{"compound": "C40 VSi2", "method": "optB88-vdW", "net spin moment [μB per atom]": 0.00}
{"compound": "tetragonal Fe2As", "space_group": "P4/nmm", "method": "PBE+D3", "cell parameter a [Å]": 3.561, "cell length c [Å]": 5.829, "measured": "a = 3.628, c = 5.978 Å (295 K, powder X-ray diffraction)"}